Simulation summary

TaCoNi14 (space group Amm2) | r²SCAN | net spin moment 0.59 μB per atom
C12H10Cl2CsN2O4 (space group P-1) | r²SCAN+rVV10 | electron occupation of the 5p subshell per cesium atom 6.0 | band center ε_5p − E_VBM of occupied Cs states -6.82 eV | electron occupation of the 2p subshell per carbon atom 2.5 | band center ε_2p − E_VBM of occupied C states -5.64 eV | electron occupation of the 2p subshell per oxygen atom 4.7 | band center ε_2p − E_VBM of occupied O states -3.96 eV
CaGaGe (space group Imm2) | r²SCAN | reflectance trough wavelength 570 nm | reflectivity at the bottom of the spectral dip 40 %
GdCrS3 (space group Pnma) | HSE | computed electronic band gap 1.09 eV
YSc4S5 (space group Immm) | r²SCAN | bare intraband plasma frequency ħω_p 6.30 eV | lowest principal unscreened plasma frequency 6.20 eV | lowest bulk plasmon energy 2.83 eV | transparency bandwidth above the plasmon resonance 0.00 eV | −ε1/ε2 at 633 nm 2.9 | αs (opaque sample) 26 %
LaMn3Ga4O12 (space group Im-3) | r²SCAN+U | ratio of bulk modulus to shear modulus 1.94 | longitudinal sound velocity vL 7.53 km/s | transverse elastic wave velocity vt 4.16 km/s | Debye velocity 4.64 km/s | TD 637 K | lower limit of lattice thermal conductivity 1.9 W/m-K
Ba2SrSeO6 (space group Fm-3m) | r²SCAN + spin-orbit coupling | SO split-off energy 0.018 eV | spin-orbit-induced spin splitting in the valence band 0.00 meV | k-linear spin-splitting coefficient of the valence band 0.00 eV Å | conduction-band spin splitting 0.00 meV | conduction-band spin-splitting coefficient α 0.00 eV Å
KPdPu2Se4 (space group Cmcm) | r²SCAN+rVV10 | V/N 26.4 Å³/atom
CaYON (space group P4/mmm) | r²SCAN | computed direct gap Eg^dir 1.12 eV
K3NaOs2O9 (space group P63/mmc) | r²SCAN | V/N 14.7 Å³/atom; vs experiment: volume 14.87 Å³/atom (293 K, diffraction)
HfTiPd (space group I4mm) | r²SCAN | ρ × λ (worst axis) 14.0 ×10⁻¹⁶ Ω m²
Ca2Rh4Sn3Ge (space group P-4m2) | r²SCAN | EFG Vzz (Ca) 0.59 ×10²¹ V/m² | η of the EFG at Ca 0.34 | magnitude of the Ca quadrupole coupling constant 0.582 MHz | highest Ca NQR frequency 0.123 MHz | EFG Vzz (Ge) -4.87 ×10²¹ V/m² | η of the EFG at Ge 0.00
Sc3RuPt2 (space group P4/mmm) | r²SCAN | R(450 nm) 39 % | R(550 nm) 43 % | R(633 nm) 61 % | R(650 nm) 63 %
BaSm2ZnO5 (space group Pnma) | HSE (remark: 4f levels left out) | computed electronic band gap 4.55 eV
Sc11Ru4 (space group Fm-3m) | r²SCAN | electronic density of states at the Fermi level N(EF) 0.45 per eV per atom
Zr2CoIrSb2 (space group Pm) | r²SCAN shifted to the HSE06 gap | b-axis refractive index at 589 nm 4.82 | refractive index n along [100] at λ = 589 nm 4.83 | n(589 nm, E ⊥ ab) 4.85
C30H36N2O2 (space group P-1) | r²SCAN+rVV10 | convex hull distance ΔE_hull 109 meV atom⁻¹ | E_coh per atom 4.87 eV/atom | density ρ 1.31 g/cm^3
C14H14N2NiO5S2 (space group P-1) | HSE | computed direct gap Eg^dir 4.21 eV
CaRhIrGe2 (space group I-4m2) | r²SCAN | absorption cross section per particle volume (C_abs/V) for a small sphere immersed in water, 400 to 700 nm 18 μm²/μm³ | absorption cross section per particle volume (C_abs/V) for a small sphere immersed in water, 700 to 1350 nm 6.7 μm²/μm³
K2Nb3O5Cl7 (space group C2/c) | r²SCAN | electron effective mass along the b axis 8.3 m₀ | electron effective mass at 5° from [10−1] 13 m₀ | electron effective mass at 21° from c* 28 m₀
CaPt2Si2 (space group I4/mmm) | r²SCAN | avg. Bader vol. (Ca) 13.3 Å³ | avg. Bader vol. (Pt) 26.6 Å³ | avg. Bader vol. (Si) 11.6 Å³
Mg2Ir5AlSi2 (space group P4/mbm) | r²SCAN | computed electronic band gap 0.00 eV
La2IrPdC (space group P4/mmm) | r²SCAN | R(450 nm) 50 % | R(550 nm) 51 % | R(633 nm) 54 % | R(650 nm) 55 %
Np(HPO3)2 (space group C2/m) | r²SCAN+rVV10 shifted to the HSE06 gap | long-wavelength limit of the optical refractive index n∞ 1.68 | optical permittivity ε_opt 2.82 | refractive index n (λ = 589 nm) 1.70 | long-wavelength refractive-index anisotropy 0.079 | Δn(589 nm) 0.085 | Abbe number 50
Fe2CoAl (space group Immm) | r²SCAN | shear modulus 93.9 GPa | elastic modulus 235 GPa | transverse contraction ratio 0.25 | density ρ 6.92 g/cm^3 | bulk modulus B 157 GPa | elastic anisotropy (universal index) 1.5
NiPt2Cu (space group I4/mmm) | r²SCAN | Ni-projected spin moment magnitude from a calculation with spin-orbit coupling 1.08 Bohr magnetons | Pt-projected spin moment magnitude from a calculation with spin-orbit coupling 0.27 Bohr magnetons | total spin mag. moment incl. SO coupling 1.57 μB per formula unit
Sc12Cu5In (space group Immm) | r²SCAN | distance between nearest copper atoms 2.40 Å | minimum Sc–Cu interatomic distance 2.55 Å | minimum Sc–In interatomic distance 3.10 Å
Ba4SnSbO (space group Cmcm) | r²SCAN+rVV10 | avg. Bader vol. (Ba) 30.0 Å³ | avg. Bader vol. (Sn) 59.2 Å³ | avg. Bader vol. (Sb) 58.2 Å³ | avg. Bader vol. (O) 17.1 Å³
Ba8AuP5 (space group I-4) | r²SCAN+rVV10 | first-order pressure coefficient of the electronic gap -23.4 meV/GPa | computed slope of Eg versus the natural logarithm of volume 0.82 eV | computed logarithmic volume derivative of the minimum direct bandgap 0.53 eV | bulk modulus B 34.9 GPa
SrIrCuGa (space group R3m) | r²SCAN | free-carrier plasma frequency 4.57 eV | rms Fermi velocity ⟨v_F²⟩^(1/2) 6.04 ×10⁵ m/s | ρ0 × λ 15.7 ×10⁻¹⁶ Ω m² | smallest principal plasma frequency 2.54 eV | maximum plasma energy ħω_p 5.30 eV | resistivity–mean free path product along the best axis 12.1 ×10⁻¹⁶ Ω m²
Mg14InAl (space group P4/mmm) | r²SCAN | shear modulus 23.6 GPa | elastic modulus 59.7 GPa | transverse contraction ratio 0.27 | density ρ 2.27 g/cm^3 | bulk modulus B 42.5 GPa | elastic anisotropy (universal index) 0.28
PbO (space group Aem2) | r²SCAN+rVV10 | minimum Pb–O interatomic distance 2.22 Å